Calculated properties

Formula  Space group  Case  Functional  Remark  Result  expt.
LiGaTe2  R3m, No. 160  -  rev-vdW-DF2  doubtful  electronic density of states near the Fermi level (within about 0.2 eV) 0.067 states/eV per atom  -
DyRhIn5  P4/mmm  -  DFT (PBEsol)  -  net spin moment 0.6 μ_B/atom  -
GeSiN2O  Cm, No. 8  [001] axis strained by +2.4%, remaining dimensions unchanged  DFT (PBEsol)  -  mean NN distance 1.717 Å; smallest first-neighbour distance of silicon 1.640 Å; longest Si–X distance (X = first-shell neighbor) 1.750 Å  -
AlB2-type TiB2  P6/mmm, No. 191  -  rev-vdW-DF2  -  volume per atom 8 A^3/atom  volume 8.55 Å³/atom (diffraction)
B2 RbI  -  at 1 gigapascals  GW (G0W0@PBE)  -  computed minimum direct energy gap 5.650 eV  RbI (rocksalt, Fm-3m) at ambient pressure: band gap 6.1 eV
Mo4Se3Te5  Pm, No. 6  -1% equibiaxial strain in (001)  DFT-LDA  -  computed minimum direct energy gap 0.817 eV  -
MoSSe  -  freestanding sheet  SevenNet-0 (machine-learned potential)  without LO-TO splitting  maximum zone-center phonon frequency (no LO-TO splitting) 422 cm-1  -
Li6O2ClBr  P4/mmm  -2% biaxial strain in the (001) plane  DFT-LDA  -  lowest optical-branch frequency at the BZ center (negative for an imaginary mode) 123.3 cm-1  -
GaAlO3  Cm, No. 8  at 20 gigapascals  r2SCAN meta-GGA  -  computed minimum direct energy gap 4.580 eV  GaAlO3 (alloy, R-3c): band gap 6.45 eV (film, XPS energy-loss onset)
NiSi  Pmmn, No. 59  -  r2SCAN meta-GGA  -  electronic density of states near the Fermi level (within about 0.2 eV) 0.258 states/eV per atom; mean Fermi speed 6.172 10⁵ m/s; Hill shear modulus 78.08 GPa; modulus of elasticity (Hill average) 205.2 GPa; Hill-averaged Poisson ratio 0.314; aggregate compressional wave velocity V_P 6.724 km/s  NiSi (Pnma): Young's modulus 132 GPa (average for polycrystalline thin film)
In8Te2Se5S  -  sheet, +3% uniaxial strain in its plane, at right angles to a shortest lattice vector, other dimensions held  DFT (PBEsol)  -  electron band mass 0.17 m_0  -
Hf3W3Sb2  R32, No. 155  -  r2SCAN meta-GGA  -  volume per atom 19 A^3/atom  -
Na2ScBiSb  P4/nmm, No. 129  at 1.5 gigapascals  PET-OMAD-S (machine-learned potential)  -  volume per atom 28 A^3/atom  -
Fe2HfSi2  Pbcm  -4.5% biaxial strain in the (100) plane  DFT (PBE)  -  net spin moment 0.2 μ_B/atom  -
VO2  Fm-3m, No. 225  -  DFT (PBEsol)  -  lowest optical-branch frequency at the BZ center (negative for an imaginary mode) 99.01 cm-1  -
SrAl2TiO6  I-42m  -  rigid-ion Morse (force field)  doubtful: it relaxed to a cell whose proportions differ from the given one's by over 8%  lowest optical-branch frequency at the BZ center (negative for an imaginary mode) -146.1 cm-1  -